First-principles data

At the DFT (LDA) level, TaRe (Cmmm) shows a longest center-to-vertex distance in the Ta coordination polyhedron of 2.748 Å.

According to DFT-PBEsol, ZrW3O8 (P1) has a ρ of 10.17 g/cm3, a mean NN distance of 2.029 Å, a cell length a of 4.750 Å, a lattice parameter b of 4.942 Å, a lattice constant c of 5.527 Å and an average nearest-neighbor distance at the 7-coordinate W site of 2.071 Å.

According to DFT (r2SCAN), AgCrSe2 (R3m) has a net magnetization of 0.8 μB/atom. Measurements on it find a saturation moment per atom of 0.7 μB (hexagonal delafossite-type, polar R3m, single crystal, in a saturating field, pulsed-field magnetization).

At the DFT (r2SCAN) level, wurtzite magnesium monosulfide (P63mc) shows a ρ of 2.073 g/cm3, a mean NN distance of 2.446 Å, a cell length a of 4.022 Å, a lattice constant c of 6.447 Å and an average nearest-neighbor distance at the 4-coordinate Mg site of 2.448 Å. Measurements on MgS (NaCl type, Fm-3m) find a density of 2.66 g/cm³.

According to MACE-MPA-0 (machine-learned potential), ordered Zn0.2Hg0.8S (I-4m2) has a bulk modulus of 51 GPa.

At the DFT-PBE level, rutile-type nickelous fluoride (+1.6% biaxial strain parallel to (001), zero out-of-plane strain) shows a computed energy band gap of 1.3 eV. Experimentally, unstrained NiF2 (P42/mnm) has a band gap of 9.0 eV.

According to DFT (r2SCAN), Al3B5N8 (Pmm2) (at 1.5 GPa) (remark: doubtful) has a harmonic average of the effective mass of holes over crystal directions of 1.101 mₑ.

According to DFT-PBEsol, Sr2ZrNbO6 (P4/mmm) (remark: without LO-TO splitting) has a highest phonon wavenumber at q = 0 (without LO–TO splitting) of 722 cm⁻¹.